First-principles data

Task: estimate the DFT (r2SCAN) result for Mg2VO3 in Immm (-1% uniaxial strain along [010]).
Answer: maximum site-projected spin moment 2.516 Bohr magnetons, strain energy E$_s$ 1.070 meV/atom and uniaxial stress (+ tensile, − compressive) -3.472 GPa

Q: What does PBEsol+SOC give for neptunium trifluoride in No. 176?
A: The maximum site-projected spin moment is 3.638 Bohr magnetons and the largest magnitude of the atomic orbital moment μ$_L$ is 4.318 Bohr magnetons.

Q: What does DFT (r2SCAN) give for UPO in No. 129?
A: The maximum site-projected spin moment is 1.998 Bohr magnetons.

Task: estimate the DFT (r2SCAN) result for Co$_3$Ni$_9$O$_{16}$ in No. 115.
Answer: maximum site-projected spin moment 2.920 Bohr magnetons

Task: estimate the HSE06+D3(BJ) result for Hf$_2$VS$_6$ in No. 148 (under biaxial strain of -3% in the (0001) plane).
Answer: maximum site-projected spin moment 1.048 Bohr magnetons

Task: estimate the DFT-PBEsol result for Ba2MnAl2O6 in R-3m.
Answer: maximum site-projected spin moment 4.319 Bohr magnetons

Q: What does hybrid DFT (HSE06) give for ZrFeS$_2$ in No. 51 (remark: not the ground state)?
A: The maximum site-projected spin moment is 3.134 Bohr magnetons.

Q: What does WC give for BaInVF$_6$ in No. 156 (spiral order, spins rotating in 120° steps)?
A: The maximum site-projected spin moment is 1.795 Bohr magnetons.

Task: estimate the hybrid DFT (HSE06) result for C$_{14}$H$_{24}$CoN$_2$O$_{15}$P$_4$ in No. 15 (remark: doubtful: the run may have ended in a false, metastable or unconverged electronic or spin state).
Answer: maximum site-projected spin moment 0.918 Bohr magnetons

Task: estimate the hybrid DFT (HSE06) result for NiTaF6 in P4/mmm (P4/mmm order with 33% unlike pairs).
Answer: maximum site-projected spin moment 1.821 Bohr magnetons

Q: What does DFT-PBEsol give for MoPO5 in C2/c (at 4 GPa) (remark: doubtful: two programs disagree under PBEsol)?
A: The maximum site-projected spin moment is 0.819 Bohr magnetons.

Q: What does hybrid DFT (HSE06) give for BaVS$_2$H in No. 123?
A: The maximum site-projected spin moment is 1.916 Bohr magnetons.

Q: What does DFT (r2SCAN) give for MgCoO2 in Pmmm?
A: The maximum site-projected spin moment is 2.532 Bohr magnetons.

Task: estimate the DFT (r2SCAN) result for BaLaNiRuO$_6$ in No. 82.
Answer: maximum site-projected spin moment 2.062 Bohr magnetons

Task: estimate the mBJ result for Ca$_2$NiN$_2$ in No. 139 (applied [001]–[110] shear of +3.6%).
Answer: maximum site-projected spin moment 1.214 Bohr magnetons

Task: estimate the hybrid DFT (HSE06) result for Ba$_2$UCrO$_6$ in No. 225.
Answer: maximum site-projected spin moment 2.416 Bohr magnetons

Task: estimate the DFT-PBEsol result for Li$_2$EuGeS$_4$ in No. 121 (under biaxial strain of +0.75% in the (100) plane).
Answer: maximum site-projected spin moment 6.609 Bohr magnetons, strain energy E$_s$ 0.484 meV/atom and mean biaxial stress (tension positive) 0.659 GPa

Q: What does hybrid DFT (HSE06) give for orthorhombic PVO$_4$ in No. 63 (all spins aligned parallel)?
A: The maximum site-projected spin moment is 1.883 Bohr magnetons.
Measurements on PVO4 (Cmcm) find an ordered moment of 0.8 μB (for V, 2 K, neutron powder diffraction).

Q: What does PBEsol+SOC give for Rb3OsO4 in I4/mmm?
A: The maximum site-projected spin moment is 0.553 Bohr magnetons and the largest magnitude of the atomic orbital moment μ$_L$ is 0.336 Bohr magnetons.

Task: estimate the r²SCAN+rVV10 result for K$_2$MnSe$_2$ in No. 72 (remark: not the ground state).
Answer: maximum site-projected spin moment 4.427 Bohr magnetons

Task: estimate the PBEsol+U result for MnBeSe2 in P-4m2 (spins up-up-down).
Answer: maximum site-projected spin moment 4.539 Bohr magnetons and energy relative to the solution from a ferromagnetic initial guess -42.91 meV per Mn atom

Task: estimate the PBE0 result for Mg$_3$ZnV$_2$O$_8$ in No. 166.
Answer: maximum site-projected spin moment 1.088 Bohr magnetons

Task: estimate the WC result for CdCr$_2$SnO$_6$ in No. 146.
Answer: maximum site-projected spin moment 2.586 Bohr magnetons

Q: What does AM05 give for thallium manganese fluoride in No. 221 (+2% uniaxial deformation along [001], cell otherwise fixed)?
A: The maximum site-projected spin moment is 4.526 Bohr magnetons.
When unstrained TlMnF3 (cubic perovskite, Pm-3m) is measured, the ordered moment is 4.9 μB (for Mn, 4.2 K, neutron diffraction).

Q: What does hybrid DFT (HSE06) give for CdMnS$_2$ in No. 8 (under biaxial strain of +1% in the (100) plane)?
A: The maximum site-projected spin moment is 4.416 Bohr magnetons.

Task: estimate the hybrid DFT (HSE06) result for vacancy-ordered double perovskite potassium hexabromoosmate (+2% uniaxial deformation along [111], cell otherwise fixed) (remark: doubtful: the cells may be in different spin or electronic states, so their differences needn't come from the stated change).
Answer: maximum site-projected spin moment 1.622 Bohr magnetons

Task: estimate the PBEsol+U result for layered lithium chromium oxide (opposite spins on successive (11-20) layers).
Answer: maximum site-projected spin moment 2.932 Bohr magnetons
As measured, LiCrO2 (R-3m) has an ordered moment of 2.68 μB (for Cr, give or take 0.13).

Task: estimate the hybrid DFT (HSE06) result for SrCoPdO6 in P-31m (+1% uniaxial strain along [0001]).
Answer: maximum site-projected spin moment 1.097 Bohr magnetons

Task: estimate the hybrid DFT (HSE06) result for MgLa$_2$FeO$_6$ in No. 12 (at a pressure of 2 GPa).
Answer: maximum site-projected spin moment 1.952 Bohr magnetons

Q: What does AM05 give for SrMnSn in No. 129 (at a pressure of 2 GPa)?
A: The maximum site-projected spin moment is 3.811 Bohr magnetons.

Q: What does vdW-DF give for Ba3NiO4 in R-3c (+0.5% biaxial strain in the (0001) plane)?
A: The maximum site-projected spin moment is 1.258 Bohr magnetons.

Task: estimate the DFT (r2SCAN) result for K$_2$Li$_2$RhO$_4$ in No. 12.
Answer: maximum site-projected spin moment 0.604 Bohr magnetons